compound; symmetry; case; theory; remark; result; experimental value
KInOS; Pmm2, No. 25; -; MACE-MPA-0 (machine-learned potential); -; enthalpy of formation -1.1 eV per atom; -
FeAl; Pm-3m; -; PBE+D2; -; "electronic density of states near the Fermi level (within about 0.2 eV) 1.064 states/eV per atom; mean magnitude of the group velocity on the Fermi surface 3.234 10⁵ m/s; spin polarization near EF -74.55 %; max. atomic spin moment ms 0.711 μ_B"; ordered moment = 0 μB (for Fe)
YNi₂B₂C; I4/mmm, No. 139; -3% uniaxial deformation along [001]; r2SCAN; -; electronic density of states near the Fermi level (within about 0.2 eV) 0.401 states/eV per atom; -
ordered Na₀.₅Li₀.₅TaO₂; P-3m1, No. 164; biaxial ε∥ = +0.8%, (0001) plane; PBEsol; -; "energy relative to the unstrained structure 2.153 meV atom⁻¹; average in-plane stress (tensile positive) 4.215 GPa"; -
BaFe2PBi; I4mm; -; PBEsol; -; "density 7.847 g/cm^3; nearest-neighbor distance averaged over all atoms 2.477 angstrom; lattice parameter a 3.884 angstrom; cell parameter along the c axis 13.72 angstrom; average of the 4 shortest interatomic distances from the Bi site 2.569 angstrom"; -
MgMn6Ga6; P6/mmm; -; MACE-MPA-0 (machine-learned potential); without LO-TO splitting; ω_max(Γ) 245 cm⁻¹; -
CaHg₂P₂; I4/mmm, No. 139; at the lattice parameters of CaHg₂As₂; LDA; doubtful: it relaxed to a cell whose proportions differ from the given one's by over 8%; computed electronic band gap 0.0 eV; -
MgZnSe2; R3m; -; LDA; -; mean atomic volume 23 Å³/atom; -